DFT results

crystal & space group & functional & volume [Å³/atom] & experiment \\
\hline
Sc3Ir2Si3 & Cmcm & r²SCAN & 16.7 & - \\
SnS (tin monosulfide) & P2$_1$/m & r2SCAN+rVV10 & 24.2 & SnS (Pnma): volume = 24.54 Å³/atom (diffraction) \\
Nb$_5$Se$_4$ & I4/m & r²SCAN & 18.9 & - \\
Ti5O & C2/c & r²SCAN & 14.9 & - \\
Ba$_2$SeF$_2$ & I4/mmm & r2SCAN+rVV10 & 24.0 & - \\
Ba$_2$YO$_3$ & I4mm & r2SCAN+rVV10 & 21.8 & - \\
TaNb3N4 & P-6m2 & r²SCAN & 10.8 & - \\
Fe3O4 & R-3m & r2SCAN+U+rVV10 & 11.2 & Fe3O4 (Fd-3m): volume = 10.58 Å³/atom (diffraction) \\
Sc$_6$WN$_8$ & Fm-3m & LDA & 11.3 & - \\
Ca$_4$SnAs$_4$ & P-43n & r²SCAN & 27.2 & - \\
ScWB$_3$ & Cmcm & r²SCAN & 9.9 & - \\
Cs$_3$In$_4$B$_4$N$_4$ & P-6m2 & r2SCAN+rVV10 & 26.2 & - \\
Ni$_9$Pt & Cmmm & r²SCAN & 11.1 & - \\
CsAg$_2$I$_3$ & Pnma & r²SCAN & 41.1 & volume = 39.52 Å³/atom (diffraction) \\
K$_3$HgInTeS$_3$ & P2$_1$/c & r²SCAN & 31.3 & - \\
CdIn2SiP4 & I-4 & HSE & 23.4 & - \\
NiIrPt & P-3m1 & LDA & 13.1 & - \\
KLiBaGeO$_4$ & I-4 & HSE & 14.8 & - \\
KNi$_2$GaO$_6$ & P-31m & r2SCAN+U & 13.3 & - \\
MgS & P63/mmc & HSE & 17.6 & MgS (Fm-3m): volume = 17.61 Å³/atom (diffraction) \\
PbCu$_{15}$ZnGa$_8$Al$_7$Te$_{32}$ & P-4 & HSEsol & 27.3 & - \\
Y2Al2C3 & C2/m & r²SCAN & 14.6 & - \\
rutile germanium dioxide & P4$_2$/mnm & HSE & 9.3 & volume = 9.26 Å³/atom (diffraction) \\
AgS$_2$ & Pa-3 & r2SCAN+rVV10 & 19.5 & - \\